formula; space group; method; remark; result; expt.
PuRbBr5; C2/c, #15; r²SCAN+rVV10; -; net magnetization 0.00 μ_B/atom; -
MnNi2Se4; C2/m, #12; DFT-r2SCAN; -; net magnetization 0.00 μ_B/atom; -
Fe3Mn4Sc2C3; C2/c, #15; DFT-r2SCAN; -; net magnetization 0.00 μ_B/atom; -
InLiNaF5; C2/c, #15; DFT-r2SCAN; -; "effective hole mass parallel to a 3.5 m_e; hole effective mass along b 14 m_e"; -
Nb3AsN; Cmcm, #63; DFT-r2SCAN; -; "average Bader volume of Nb 14.3 Å3; average Bader volume of As 19.7 Å3; average Bader volume of N 10.1 Å3"; -
CrScN2; R-3m, #166; DFT-r2SCAN; -; average spin moment per Cr atom including induced moments 2.72 μ_B; -
Ga2Mn2Sc2C; C2/m, #12; DFT-r2SCAN; -; net magnetization 0.00 μ_B/atom; -
Pt6Pd2LaCaB2; P6/mmm, #191; DFT-r2SCAN; -; "R(450 nm) 55 %; R(550 nm) 58 %; R(633 nm) 58 %; R(650 nm) 58 %"; -
PuPtNaO6; P-31c, #163; DFT-r2SCAN; -; "Pu-projected spin moment magnitude from a calculation with spin-orbit coupling 1.14 μ_B; total ms (with SOC) 0.96 μB per formula unit"; -
In5Ru2Hf4; P2/m, #10; DFT-r2SCAN; -; maximum ρλ over the transport axes 26.7 ×10⁻¹⁶ Ω m²; -
Ca2Ni3N2; Cmce; DFT-r2SCAN; -; enthalpy of formation -0.59 eV atom⁻¹; -
RbNbO8P2; P2_1/c, #14; DFT-r2SCAN; -; bulk modulus B 34.0 GPa; -
thiospinel Cr4FeCuS8; -; DFT-r2SCAN; -; "average Bader charge of Cu 0.61 e; average Bader charge of Fe 1.22 e; average Bader charge of Cr 1.40 e; average Bader charge of S -0.93 e"; -
AsPO5; C2/c, #15; DFT-r2SCAN; -; mean atomic volume 10.6 Å3/atom; AsPO5 (P212121): volume = 11.14 Å³/atom (diffraction)
Ni9La2Ca; R-3m, #166; DFT-r2SCAN; -; net magnetization 0.15 μ_B/atom; -
3R-MoSeS; R3m, #160; r²SCAN+rVV10 shifted to the HSE06 gap; -; "computed excess of the optical onset over the energy gap 0.64 eV; photon energy at which the direct absorption coefficient reaches 10 μm⁻¹ 2.03 eV; 589 nm absorption coefficient due to k-conserving transitions 14 per μm; photovoltaic efficiency limit of a 0.5 μm film from direct optical transitions 13.9 %"; -
orthorhombic perovskite ScTbO3; -; DFT-r2SCAN; -; "electron effective mass mn* (density of states) 3.9 m_e; effective density of states in the conduction band at room temperature 1.9e+20 per cm³; energy distance from the lowest conduction band to the next 0.02 eV; hole effective mass mh* 1.6 m_e; hole density-of-states effective mass 2.1 m_e; effective density of states for holes at room temperature 7.7e+19 per cm³"; -
Sn4CaSe5; Immm, #71; r²SCAN+rVV10 shifted to the HSE06 gap; -; "long-wavelength index of refraction 4.75; high-frequency dielectric constant ε∞ 22.6; refractive index n (λ = 589 nm) 4.84; birefringence Δn at long wavelengths 0.837; birefringence at 589 nm 0.582; photon energy at which the direct absorption coefficient reaches 1 μm⁻¹ 0.55 eV"; -
AuAsSe; P2_1/c, #14; r²SCAN+rVV10; -; "hole mass along an axis tilted 5° from [10−1] 0.63 m_e; hole effective mass along b 0.82 m_e; hole mass along an axis tilted 17° from [101] 1.2 m_e"; -
CoFe3; R-3m, #166; DFT-r2SCAN; -; "R(450 nm) 54 %; R(550 nm) 54 %; R(633 nm) 54 %; R(650 nm) 54 %"; -
Sn4Ru; I4/mmm, #139; DFT-r2SCAN; -; "Re(ε) at 633 nm 8.3; imaginary permittivity ε″ at 633 nm 19"; -
GaPdSc2; P4/mmm, #123; DFT-r2SCAN; -; "n(Sc 3d) per atom summed over filled states 1.8; Sc 3d-band center vs. EF (occupied states) -2.15 eV; n(Pd 4d) per atom summed over filled states 9.3; Pd 4d-band center vs. EF (occupied states) -3.69 eV; n(Ga 4s) per atom summed over filled states 1.3; Ga 4s-band center vs. EF (occupied states) -6.60 eV"; -
Ba(NH3)2(BH4)2; Pnc2; r²SCAN+rVV10 shifted to the HSE06 gap; -; "photon energy at which the direct absorption coefficient reaches 1 μm⁻¹ 7.01 eV; computed excess of the optical onset over the energy gap 0.05 eV; photon energy at which the direct absorption coefficient reaches 10 μm⁻¹ 7.85 eV; 589 nm absorption coefficient due to k-conserving transitions 0.00 per μm; photovoltaic efficiency limit of a 0.5 μm film from direct optical transitions 0.0 %"; -
shandite-type SnInCo3S2; -; DFT-r2SCAN; -; "C11 209 GPa; C12 71.8 GPa; C13 63.7 GPa; C33 206 GPa; C44 66.6 GPa; C14 -12.2 GPa"; -
Zn2Au4ScLa; R-3m, #166; DFT-r2SCAN; -; "Re(ε) at 633 nm -7.5; imaginary permittivity ε″ at 633 nm 11"; -
Sc6IrIn5; Immm; DFT-r2SCAN; metallic, and in good metals electrons carry most of the heat; "B/G 2.11; P-wave velocity VP 4.34 km s⁻¹; transverse elastic wave velocity vt 2.34 km s⁻¹; average sound velocity 2.61 km s⁻¹; T_Debye 281 K; minimum lattice thermal conductivity 0.65 W/m·K"; -
SnGaAgS4; I-4, #82; r²SCAN+rVV10; -; electron effective mass 0.27 m_e; -
AgPd2Co; P4/mmm, #123; DFT-r2SCAN; -; "imaginary part of the interband dielectric function at 3 eV 9.6; imaginary part of the interband dielectric function at 5 eV 4.7"; -
VCeCl6; C2/m, #12; r²SCAN+U+rVV10; -; "μ_Ce 0.90 μ_B; μ_V 1.83 μ_B"; -
AlW2MoO8; P2/c; r²SCAN+U; -; "W-projected spin moment magnitude from a calculation with spin-orbit coupling 0.37 μ_B; Mo-projected spin moment magnitude from a calculation with spin-orbit coupling 1.66 μ_B"; -
Sn2GaLa; P4/mmm, #123; DFT-r2SCAN; -; "modulus of rigidity (G) 35.7 GPa; modulus of elasticity in tension 89.4 GPa; transverse contraction ratio 0.25; mass density 7.18 g cm⁻³; bulk modulus B 60.4 GPa; universal anisotropy index A^U 0.19"; -
Ga3RuNi2; P4/mmm, #123; DFT-r2SCAN; -; enthalpy of formation -0.37 eV atom⁻¹; -